First-principles data

Mn<sub>2</sub>GeCl<sub>6</sub> (P-31m, no. 162)
functional: PBEsol+SOC
largest atomic spin magnetic moment: 4.426 μB
maximum magnitude of the site-projected orbital moment: 0.003 μB

LaNiO<sub>6</sub>Br (P312, no. 149), spiral magnetic structure, 120° turn angle
functional: DFT-HSE06
largest atomic spin magnetic moment: 1.681 μB

FeB (Pnma, no. 62), udud magnetic order
functional: DFT-r2SCAN
largest atomic spin magnetic moment: 1.847 μB
experiment: FeB (Pnma): ordered moment 1.1 μB (for Fe, 4 K, magnetisation)

HfTaV<sub>2</sub>O<sub>6</sub> (R3, no. 146)
functional: DFT-HSE06
remark: not the ground state
largest atomic spin magnetic moment: 2.547 μB

Fe<sub>2</sub>P<sub>2</sub>O<sub>7</sub> (C2/m, no. 12), [010] axis strained by +1%, remaining dimensions unchanged
functional: DFT (LDA)
largest atomic spin magnetic moment: 3.594 μB
strain energy: 0.596 meV per atom
σ (uniaxial, tension positive): 1.756 GPa

Ba<sub>2</sub>RuFeO<sub>6</sub> (Fm-3m, no. 225), [111] axis strained by +1.5%, remaining dimensions unchanged
functional: DFT-HSE06
largest atomic spin magnetic moment: 4.173 μB

C<sub>10</sub>H<sub>24</sub>Cu<sub>2</sub>N<sub>4</sub>O<sub>8</sub> (P-1, no. 2), at p = 2 GPa
functional: rev-vdW-DF2+U
remark: not the ground state
largest atomic spin magnetic moment: 0.609 μB

Sr<sub>3</sub>Ru<sub>2</sub>O<sub>7</sub> (I4/mmm, no. 139), under biaxial strain of +2% in the (110) plane, other dimensions fixed
functional: HISS
largest atomic spin magnetic moment: 1.321 μB

Hg2MnPN4 (Fmm2)
functional: DFT (LDA)
largest atomic spin magnetic moment: 3.320 μB

Cu<sub>2</sub>CoCl<sub>4</sub> (I-42m, no. 121)
functional: DFT-HSE06
largest atomic spin magnetic moment: 2.637 μB

Sr<sub>2</sub>CoN<sub>2</sub>O<sub>8</sub> (C2/m, no. 12)
functional: HLE16
largest atomic spin magnetic moment: 2.530 μB

PrNi<sub>5</sub> (P6/mmm, no. 191), under biaxial strain of +2.4% in the (0001) plane, other dimensions fixed
functional: PBEsol+SOC
remark: doubtful
largest atomic spin magnetic moment: 1.708 μB

PbCuPt<sub>2</sub>O<sub>6</sub> (Cmmm, no. 65), in the unit cell of PbPdPt<sub>2</sub>O<sub>6</sub>
functional: PBEsol+SOC
largest atomic spin magnetic moment: 0.256 μB
maximum magnitude of the site-projected orbital moment: 0.031 μB

Cs<sub>2</sub>LiVI<sub>6</sub> (P-3m1, no. 164), [0001] axis strained uniaxially by +2%
functional: DFT-HSE06
largest atomic spin magnetic moment: 1.992 μB

Cs<sub>2</sub>InCrI<sub>6</sub> (Fm-3m, no. 225)
functional: r²SCAN+rVV10
remark: not the ground state
largest atomic spin magnetic moment: 3.251 μB

MgMn2Hg2Te5 (Cm)
functional: DFT-PBEsol
largest atomic spin magnetic moment: 4.211 μB

C<sub>6</sub>H<sub>14</sub>Cl<sub>4</sub>CoN<sub>2</sub> (P2<sub>1</sub>/c, no. 14)
functional: HSE06+D3
largest atomic spin magnetic moment: 2.640 μB

Na<sub>6</sub>CrFeSi<sub>2</sub>C<sub>2</sub>O<sub>14</sub> (Pm, no. 6), under +0.75% shear between [010] and [100]
functional: MN12-SX
remark: not the ground state
largest atomic spin magnetic moment: 4.305 μB

RbMnBiCl<sub>6</sub> (P312, no. 149), in the unit cell of CsMnBiCl<sub>6</sub>
functional: DFT-PBEsol
largest atomic spin magnetic moment: 4.416 μB
E<sub>MAE</sub> (easy axis > 0): 0.016 meV per atom
magnetocrystalline anisotropy energy per unit volume (positive values favor an easy axis): 0.076 MJ/m³
orbital magnetic moment μ<sub>L</sub> of the most magnetic species: 0.004 μB

FePd<sub>2</sub>Cu (I4/mmm, no. 139), UUDD spin arrangement
functional: rMGGAC
largest atomic spin magnetic moment: 3.482 μB

Sr<sub>3</sub>LaRuZnO<sub>8</sub> (Amm2, no. 38), +1.6% biaxial strain parallel to (100)
functional: DFT-r2SCAN
largest atomic spin magnetic moment: 2.014 μB
strain energy: 4.265 meV per atom
average in-plane stress (σ<sub>xx</sub> + σ<sub>yy</sub>)/2 (tensile > 0): 3.203 GPa

Ce<sub>2</sub>PdIn<sub>8</sub> (P4/mmm, no. 123), [100] axis strained uniaxially by +3%
functional: DFT-PBEsol
largest atomic spin magnetic moment: 0.533 μB
strain energy: 6.451 meV per atom
σ (uniaxial, tension positive): 2.965 GPa

CuV2O6 (P-1), -2.4% biaxial strain in the (001) plane, other dimensions held
functional: DFT-PBEsol
largest atomic spin magnetic moment: 0.557 μB
strain energy: 6.801 meV per atom
average in-plane stress (σ<sub>xx</sub> + σ<sub>yy</sub>)/2 (tensile > 0): -3.700 GPa
experiment: unstrained CuV2O6 (triclinic, P-1): ordered moment 0.72 μB (for Cu, 0 K, powder neutron diffraction with NMR extrapolation)

U<sub>3</sub>O<sub>8</sub> (Cmmm, no. 65), starting from the C222 structure
functional: rVV10+U
largest atomic spin magnetic moment: 0.861 μB
energy relative to the Cmmm phase: -1.06 meV per atom